{"compound": "Pt5Ni3Ge7Si", "space_group": "Pm", "method": "DFT-r2SCAN", "lattice constant a [Å]": 8.208, "b lattice parameter [Å]": 3.611, "lattice parameter c [Å]": 8.213}
{"compound": "rock-salt ZnO", "space_group": "Fm-3m", "method": "DFT-PBEsol", "bulk modulus [GPa]": 186, "observed": "bulk modulus = 202.5 GPa (powder, 300 K, high-pressure X-ray diffraction)"}
{"compound": "Ca2Au3InGa4", "space_group": "P-4m2", "system": "Ca_{i}^×, 30-site supercell, all Δμ = 0 relative to the elemental phases", "method": "DFT-HSE06", "remark": "doubtful: it includes the strain energy of another functional's geometry", "E_f [eV]": 1.65}
{"compound": "CaIn2Ir4Sn4", "system": "(001) film, about 14 Å thick (on the ordered crystal's own axes), with Ga for the outermost Sn", "method": "DFT-PBEsol", "mean distance to the closest neighbouring atom [Å]": 2.607, "distance between the outermost atomic planes [Å]": 13.04, "nearest-neighbour separation between a substitutional atom and the host film [Å]": 2.486}
{"compound": "LaHf2Ir2(100) slab", "space_group": "I4/mmm", "system": "8.9 Å thick", "method": "r²SCAN+SOC", "workfunction [eV]": 3.66}
{"compound": "Ni2InSn3", "space_group": "Pn-3m", "method": "DFT-r2SCAN", "bulk modulus [GPa]": 94}
{"compound": "barium silicide (BaSi2)", "space_group": "C2/m", "method": "DFT-PBEsol", "lattice constant a [Å]": 12.15, "b lattice parameter [Å]": 4.174, "lattice parameter c [Å]": 7.170}
{"compound": "Ir3Zn(11-20) slab", "space_group": "P-6m2", "system": "6.8 Å thick", "method": "DFT (LDA)", "average DOS within approximately ±0.2 eV of the Fermi level [states/eV per atom]": 1.354}
{"compound": "UO2Br", "space_group": "Cmcm", "system": "2D form, 1 ML", "method": "r²SCAN+D3(BJ)", "cleavage energy E_cl [J m-2]": 0.22}
{"compound": "Sr2Cu3InGe4", "space_group": "P-4m2", "system": "Hg substituting for In, 1 in 4", "method": "DFT (LDA)", "average DOS within approximately ±0.4 eV of the Fermi level [states/eV per atom]": 0.331}
{"compound": "Cd4Hg3Te7", "space_group": "P1", "system": "V_{Hg}^× (site 3 of 3), 28-site supercell, all Δμ = 0 relative to the elemental phases", "method": "PET-OMAD-S (machine-learned potential)", "E_f [eV]": 1.64}
{"compound": "MoRuAl(110) slab", "space_group": "I4mm", "system": "10.4 Å thick", "method": "PET-OMat-S (machine-learned potential)", "γ_surf [J m-2]": 2.44}
{"compound": "Pt2PdNi3", "space_group": "C2", "method": "DFT-PBEsol", "lattice constant a [Å]": 4.534, "b lattice parameter [Å]": 7.944, "lattice parameter c [Å]": 4.509}
{"compound": "Mg3Sn5O8", "space_group": "Pm", "system": "V_{Sn}^× (site 5 of 5), supercell of 32 atoms", "method": "PBEsol+D3(BJ)", "calculated largest eigenvalue gap in the neighborhood of the Fermi level [eV]": 0.421, "calculated electronic gap between occupied and empty levels [eV]": 0.200}
{"compound": "TlCdSb(010) slab", "space_group": "Pnma", "system": "7.4 Å thick", "method": "DFT-HSE06", "remark": "doubtful: it includes the strain energy of another functional's geometry", "γ_surf [J m-2]": 0.28}
{"compound": "Pt4LiCu11", "space_group": "Amm2", "system": "two solute atoms near each other", "method": "DFT-r2SCAN", "average DOS within approximately ±0.4 eV of the Fermi level [states/eV per atom]": 0.418, "pair interaction energy (negative = attractive) [eV]": 0.054}